DFT results

Compound & Space group & Case & Method & Cell volume per atom [Å3/atom] & experimental value \\
\hline
TiPdGe & P$\bar{6}$2m & -3% biaxial strain in the (0001) plane & PBEsol & 15 & unstrained TiPdGe (P-62m): volume = 15.52 Å³/atom (293 K, diffraction) \\
cubic CaCoO$_{3}$ & - & - & PBEsol & 10 & - \\